PBE+U predicts that RbCoRhF6 in Imma has an average volume per atom of 16 A^3/atom.

DFT (LDA) gives galena (PbS) (orthorhombic Pmmn starting cell) an average volume per atom of 25 A^3/atom. In the lab, PbS (Fm-3m) shows a volume of 26.15 Å³/atom (diffraction).

MACE-MPA-0 (machine-learned potential) predicts that ordered Al₀.₅Ga₀.₅N in Cm has an average volume per atom of 11 A^3/atom.

PET-OMAD-S (machine-learned potential) predicts that rutile IrO₂ has an average volume per atom of 11 A^3/atom. In experiments on it, the volume is 10.68 Å³/atom (diffraction).

DFT-PBEsol gives MgCd3Zn3Se7 in R3m (+1.5% biaxial strain in the (0001) plane) an average volume per atom of 26 A^3/atom.

DFT-PBEsol predicts that Al₁₀MoNb in P312 has an average volume per atom of 16 A^3/atom.

GFN1-xTB (tight binding) predicts that Bi₃Se₄Br in C2/m (-0.8% strain applied along the [010] axis) has an average volume per atom of 25 A^3/atom.

PET-OMat-S (machine-learned potential) predicts that Sn₂CuAu in Pnnm has an average volume per atom of 22 A^3/atom.